Computed values

r²SCAN predicts that ZrHfO4 (1 1 0) [Cmmm] (terminated by O over Zr, from the bulk band edges) has an EA of 3.6 eV. DD-RSH-CAM gives a substitutional N impurity at the Se site in CdCu2GeSeS3 [Cm] a trap level Et − Ev (0/-1) of 1.10 eV and a trap depth Ec − Et (0/-1) of 0.77 eV. r²SCAN gives BaCrP2O8 [C2/m] an enthalpy of formation of -2.6 eV per atom. HSE06 gives S on As's site next to S on As's site in CuAu-I ordered InGaAs2 [P-4m2] (an ordered alloy) a binding energy for (S_As-S_As)•• from S_As• + S_As• (energy cost of separating the pair) of -0.24 eV. HSE06 predicts that half-Heusler NiTbSb (1 1 0) (terminated by NiTbSb over NiTbSb, from the bulk band edges) (remark: 4f levels left out) has an EA of 3.2 eV. r2SCAN with HSE06 band edges gives a F interstitial in α-AlCaF5 a trap level Et − Ev (+1/0) of 0.88 eV, a trap depth Ec − Et (+1/0) of 8.75 eV, a trap level Et − Ev (0/-1) of 3.06 eV and a trap depth Ec − Et (0/-1) of 6.58 eV. r²SCAN gives a neutral vacant As site in Ru2CaAs2 [I4/mmm] (As-rich chemical potentials) an unrelaxed defect formation energy of 4.46 eV and a total moment difference (final − initial) of 0.0 μ_B. r2SCAN+rVV10 with HSE06 band edges gives a Te interstitial in sulvanite-type TaCu3Te4 (remark: further charges may be stable) a PL FWHM (300 K, electron capture, initial charge +1) of 0.17 eV. r²SCAN gives Zn2Sr (0 1 1) [Imma] (terminated by Sr over Zn) a surface energy of 0.5 J/m^2. HSE06 gives the (100) surface of rock-salt CsF [Fm-3m] (ending in CsF over CsF, from the bulk band edges) an ionization potential (IP) of 6.9 eV. r2SCAN+rVV10 predicts that RhSe [Cmcm] has a volume per atom of 21 Å³ per atom. In experiments on RhSe (P63/mmc), the volume is 15.95 Å³/atom (diffraction). HSE06 gives HfSe2O6 (0 0 1) [P2_1/c] (terminated by Se (out of SeO) over O, O (out of SeO) and O, from the bulk band edges) an ionization potential (IP) of 7.5 eV. r²SCAN predicts that a substitutional Mg impurity at the Ti site in antiferrodistortive TiSrO3 (remark: sensitive to the host's soft mode; the perfect host can distort, which the reference lacks; the host may rearrange around Mg_Ti(0)) has a trap level Et − Ev (0/-2) of -0.14 eV. HSE06 predicts that a substitutional Hf impurity at the Si site neighboring a vacant O site in α-quartz SiO2 [P3_221] has a total magnetic moment in charge state 0 of 0 μ_B and a total magnetic moment in charge state -1 of 1 μ_B. r2SCAN+U+rVV10 predicts that MnOCl [P21/m] has an E_exfol of 14.7 meV/Å^2, an exfoliation energy of 31 meV per atom, a monolayer ionization potential of 7.61 eV and a monolayer electron affinity of 6.69 eV. HSE06 predicts that a substitutional N impurity at the O site neighboring a substitutional Si impurity at the Sc site in bixbyite Sc2O3 (remark: N_O–Si_Sc(+6) may not be converged; the host may rearrange around N_O–Si_Sc(+6)) has a binding energy for (N_O-Si_Sc)•••••• from N_O•••• + Si_Sc• + h⁺ (energy cost of separating the pair) of 0.98 eV. r²SCAN gives PtHfSr (0 0 1) [P4/nmm] (terminated by Sr over Pt) a surface energy of 0.4 J/m^2. r2SCAN+rVV10 with HSE06 band edges gives a substitutional Sn impurity at the Sb site in RbSbS2 [P-1] (2i position, fractional coordinates 0.28, 0.99, 0.59) a no. of unpaired electrons for defect charge +1 of 0.00, a no. of unpaired electrons for defect charge 0 of 1 and a no. of unpaired electrons for defect charge -1 of 0.00. r²SCAN predicts that CaBe2Ge2-type Co2UP2 (1 1 2) (terminated by Co over P) has an average surface stress (fxx + fyy)/2 (positive in tension) of 1.3 N/m. HSE06 gives Tl3PO4 (11-20) [P6_3] (terminated by Tl over Tl, from the bulk band edges) an ionization potential (IP) of 5.5 eV. r2SCAN+rVV10 predicts that the (10-11) surface of Sb3Se4 [R-3m] (ending in Sb over Se, Se, Sb and Se) has a surface energy of 0.3 J/m^2. HSE06 gives Co on Zn's site in CdZn3Te4 [P-43m] a trap level Et − Ev (0/-1) of 1.58 eV and a trap depth Ec − Et (0/-1) of 0.46 eV. r2SCAN with HSE06 band edges gives Cr on Ga's site in monoclinic Ga2S3 [Cc] (site 4a at 0.16 0.4 0.49, in the growth that favours it most) a ΔHf (EF = E_VBM + Eg/2) of 1.55 eV. r2SCAN with HSE06 band edges gives a substitutional Li impurity at the Mg site in Mg6SeS5 [C2/m] (4i position, fractional coordinates 0.26, 0, 0.75) (remark: further charges may be stable) a no. of unpaired electrons for defect charge 0 of 1 and a no. of unpaired electrons for defect charge -1 of 0.00.